orthorhombic Bi2 O6 Te1 (Cmce) (uniaxially strained by +2% along [010], zero transverse strain) was studied in r2SCAN meta-GGA, where its average nearest-neighbor distance equals 2.058 angstrom, its minimum first-shell coordination distance d$_{min}$ of Te equals 1.878 angstrom and its longest Te bond length in the first coordination shell equals 1.963 angstrom.

Within HSE06 hybrid DFT, BaSrMnZn2As2O2 (I4mm) is found to have a theoretical band gap of 0.0 eV.

Within DFT (PBEsol), trigonal Al2 As3 Ga2 P1 (P3m1) (uniaxial strain ∥ [0001]: -1%) is found to have a theoretical band gap of 1.0 eV.

orthorhombic N2 Nb1 V1 (Pmm2) (uniaxial strain ∥ [010]: +1%) was studied in TPSS, where its theoretical band gap equals 0.0 eV.

Within r2SCAN+SOC, monoclinic Ge3 Nb2 Zr2 (C2/m) ((001) biaxial strain, ε = +2.25%) is found to have a density of electronic states g(E) within roughly 0.2 eV on either side of the Fermi level of 0.416 states/eV per atom.

Within HSE12, orthorhombic Mn1 Pt6 Zn5 (Immm) (remark: not the ground state) is found to have a volume per atom of 14 Å³/atom.

Within PET-OMAD-S+D3(BJ) (machine-learned potential), C2H6ISb (Pbca) is found to have a volume per atom of 13 Å³/atom.

Within PET-OMat-S (machine-learned potential), Mn2Co3 (R-3m) is found to have a lowest optical phonon frequency at Γ (imaginary shown as negative) of 202.3 cm-1.

Within PBEsol+SOC, tetragonal Nb3 Si2 (P4/mbm) ((100) biaxial strain, ε = +1.6%) is found to have a density of electronic states g(E) within roughly 0.2 eV on either side of the Fermi level of 0.684 states/eV per atom.

Within DFT-LDA, SeO2 (Pmc21) (+1% biaxial strain in the (010) plane) is found to have a harmonic average of the effective mass of holes over crystal directions of 2.047 m_0, a strain energy of 0.479 meV per atom and a mean in-plane normal stress in the tension-positive convention of 0.747 GPa.

tetragonal Al3 Co3 Ni2 Ti2 (P4mm) (at 8 gigapascals) was studied in r2SCAN meta-GGA (remark: doubtful: the cells may be in different spin or electronic states, so their differences needn't come from the stated change), where its magnetic moment per atom equals 0.1 μB per atom.

YTiF6 (Fm-3m) was studied in PBEsol+DMFT, where its max. long-lived d moment (PM state) equals 0.976 Bohr magnetons and its largest unscreened (instantaneous) d-shell local moment equals 1.205 Bohr magnetons.

cubic Ca2 O6 Sc1 Ta1 (Fm-3m) was studied in DFT-LDA, where its theoretical band gap equals 3.1 eV.

Within r2SCAN meta-GGA, rhombohedral Mg1 O8 Pd4 (R-3m) is found to have a volume per atom of 12 Å³/atom.

Within DFT (PBEsol), tetragonal Pt1 V1 (P4/nmm) is found to have a theoretical band gap of 0.0 eV.

orthorhombic carbon dioxide (CO$_{2}$) (Cmce) was studied in r2SCAN+rVV10 (remark: doubtful), where its volume per atom equals 13 Å³/atom. In experiments on CO2 (Pa-3), the volume is 14.82 Å³/atom (150 K, diffraction).